## wurtzite zinc telluride
r²SCAN results
remark: doubtful: the differences between the cells may be largely numerical noise or rounding
Tr(κL)/3 at 300 K: 17.63 W/(m K)
in-plane (⊥ c) lattice thermal conductivity at 300 K: 17.48 W/(m K)
κph ∥ c at 300 K: 17.94 W/(m K)
average lattice thermal conductivity of the isotopically pure crystal at 300 K: 18.29 W/(m K)
measured: ZnTe (F-43m): thermal conductivity = 18 W/(m K) (300 K), thermal conductivity = 0.18 W/(cm K) (300 K, lattice part); ZnTe (cubic, F-43m): thermal conductivity = 0.18 W/(cm K) (300 K)

## BNbO4 [F-43m]
AM05 results
volume: 18.3 Å³ per atom
measured: BNbO4 (I41/amd): volume = 8.81 Å³/atom (diffraction)

## Ca3Al2As4 [C2/c], (010) biaxial strain, ε = -2.4%
PBEsol results
strain-induced change in total energy: 10.40 meV/atom
mean biaxial stress (tension positive): -3.097 GPa

## Ba2LaRuO6 [R-3], ε_[11-20] = +1%, uniaxial
WC results
remark: not the ground state
largest on-site spin moment: 1.859 μ_B
measured: unstrained Ba2LaRuO6 (P-1): ordered moment = 1.96 μB (powder, for Ru, neutron diffraction)

## AgBS2 [C2/c], -3% biaxial strain in the (001) plane
PET-OMat-S+D3(BJ) (machine-learned potential) results
remark: without LO-TO splitting
highest optical phonon frequency at Γ: 813 cm⁻¹

## HfZrMoIr [F-43m]
PET-OMat-S (machine-learned potential) results
E_form: -0.56 eV per atom

## ZrTaSnSe6 [P3m1]
rVV10 results
volume: 25.3 Å³ per atom

## CsNdS2 [P63/mmc], (0001) biaxial strain, ε = +3%
CHGNet 0.3.0 (machine-learned potential) results
volume: 32.7 Å³ per atom

## B2NAs [P-4m2]
CAM-B3LYP results
calculated energy band gap: 3.87 eV

## CrIr [Pmma]
HSE06 results
volume: 12.6 Å³ per atom

## GaAl2P2As [P3m1]
rSCAN results
calculated energy band gap: 1.75 eV

## HfNiGa [I4mm]
LDA results
average DOS within approximately ±0.2 eV of the Fermi level: 0.756 states/eV per atom
average Fermi velocity: 3.946 10⁵ m/s

## Ba2TiFeO6 [Fm-3m]
PBEsol results
remark: doubtful
arithmetic mean of the Voigt and Reuss shear moduli: 114.2 GPa
VRH-averaged elastic modulus E: 282.9 GPa
elastic stiffness c11: 306.7 GPa
elastic stiffness c12: 117.5 GPa
elastic stiffness c44: 129.5 GPa
Poisson's ratio νH in the Hill approximation: 0.239

## ZrHf3C4 [Cmmm]
r²SCAN results
resistivity ρ at 300 K: 15.0 μΩ·cm

## Rb3KSe2 [P-4m2]
HSE06 results
calculated minimum direct band gap: 2.743 eV

## Ga2AlP2As [Imm2]
r²SCAN results
first-shell As bond distance (max.): 2.451 angstrom

## GaAlB2P4 [Amm2], (001) plane strained biaxially by -3%, remaining dimensions unchanged
TASK results
calculated energy band gap: 0.87 eV

## In3Al3Sb2As4 [P3m1], (11-20) plane strained biaxially by -3%, remaining dimensions unchanged
PBEsol results
remark: without LO-TO splitting
highest optical phonon frequency at Γ: 387 cm⁻¹

## Sn2GeSi5 [P3m1]
PBEsol results
remark: without LO-TO splitting
highest optical phonon frequency at Γ: 450 cm⁻¹

## IrRh2Al4 [Cmmm]
PET-OMat-S (machine-learned potential) results
remark: without LO-TO splitting
highest optical phonon frequency at Γ: 365 cm⁻¹

## Sc2Si3 [Fdd2]
HSE06 results
calculated energy band gap: 0.00 eV

## LiNa2BN2 [I4/mmm]
LDA results
E_form: -0.71 eV per atom

## KAlGeO4 [I-4]
HSE06 results
effective mass of electrons: 0.47 m_e

## PtAu2 [Cmcm]
r²SCAN results
resistivity ρ at 300 K: 4.2 μΩ·cm